CaBi$_2$O$_4$ (100) surface (space group #12)
functional: r2SCAN+rVV10
semilocal electron affinity: 1.67 eV
semilocal ionisation energy: 4.70 eV

zinc-blende InSb (space group F-43m)
functional: GGA-PBEsol
volume: 35 Å³ per atom
measured: volume 33.85 Å³/atom (diffraction)

ordered Cd$_{0.2}$Zn$_{0.8}$Te (312) surface (space group #82)
functional: r²SCAN
surface energy: 0.3 J/m²

Fe$_2$TiO$_5$ (space group #15), Vac$_{\mathrm{O}}^{0}$ defect
functional: r²SCAN
change of the net moment by a vacancy: 0.00 μB